In<sub>2</sub>S [Pn-3m, No. 224] by DFT-PBEsol → computed energy band gap 0.00 eV
TaNbRu<sub>2</sub> [P4/mmm, No. 123], under biaxial strain of +1.6% in the (001) plane by TPSS → computed energy band gap 0.00 eV
Cu3BrI2 [Cc] by GFN1-xTB (tight binding) → computed energy band gap 2.48 eV
Cr<sub>5</sub>Te<sub>8</sub> [P-3m1, No. 164], at 2 gigapascals by DFT-HSE06 → computed energy band gap 0.00 eV
Al<sub>2</sub>SiO<sub>5</sub> [C2/c, No. 15] by HSE06@PBE → computed energy band gap 7.94 eV; vs measured: Al2SiO5 (Pnma): band gap = 9.1 eV (single crystal, XPS valence edge plus core-level electron energy loss onset)
ZnIn<sub>6</sub>SnN<sub>8</sub> [P3m1, No. 156] by HSEsol → computed energy band gap 0.40 eV
ZrWO<sub>5</sub> [I4mm, No. 107] by PBE0@PBE → computed energy band gap 3.86 eV
TePBr [P-6m2, No. 187] by DFT (LDA) → computed energy band gap 0.00 eV
NbMoS<sub>4</sub> [P-6m2, No. 187], (0001)-plane biaxial strain: +3%, cell clamped out of plane by WC → computed energy band gap 0.00 eV
In2GaAlN4 [P3m1], at 9 GPa by HSE06@PBE → computed energy band gap 1.78 eV
ScAsSe2Te, sheet by HSEsol → computed energy band gap 0.60 eV
anatase-type SnO<sub>2</sub> [I4<sub>1</sub>/amd, No. 141] by DFT-r2SCAN → computed energy band gap 2.23 eV; vs measured: SnO2 (rutile, P42/mnm): band gap = 3.7 eV
Zr<sub>2</sub>Mo<sub>2</sub>InTe<sub>8</sub> [Imm2, No. 44], (001)-plane biaxial strain: +1%, cell clamped out of plane by DFT-PBEsol → computed energy band gap 0.00 eV
Ca<sub>2</sub>TiSnO<sub>6</sub> [P4/mmm, No. 123] by DFT-PBE (remark: doubtful) → computed energy band gap 1.82 eV
SbI<sub>3</sub>Cl<sub>8</sub> [P-1, No. 2], uniaxial ε_[100] = +1%, ε<sub>⊥</sub> = 0 by HSE06@PBE → computed energy band gap 1.84 eV
CaGaN [P4/nmm, No. 129] by DFT-PBEsol → computed energy band gap 0.00 eV
Rb<sub>3</sub>Bi [Fm-3m, No. 225], at 2 gigapascals by DFT-PBEsol → computed energy band gap 0.38 eV
GaTe, 2D sheet by WC → computed energy band gap 1.38 eV
CuPt-ordered InAlP<sub>2</sub> by PBE+D3 → computed energy band gap 1.39 eV; vs measured: Al0.5In0.5P (alloy, F-43m): smallest direct gap = 2.61 eV (film, 6e+17 carriers per cm³, p-type cladding layer in laser structure, photoreflectance)
perovskite CsCaF<sub>3</sub> by r²SCAN+D3(BJ) → computed energy band gap 8.06 eV
SrSnS3 [P63mc] by DFT-HSE06 → computed energy band gap 1.15 eV
Ga4S3Te3 [C2/m], on the lattice of As4S3Te3 by rVV10 → computed energy band gap 0.00 eV
Hg<sub>2</sub>SeTe [R-3m, No. 166], cell parameters taken from Cd<sub>2</sub>SeTe by vdW-DF → computed energy band gap 0.00 eV
GeSiC<sub>2</sub> [P6<sub>3</sub>mc, No. 186] by HSE06@PBE → computed energy band gap 3.24 eV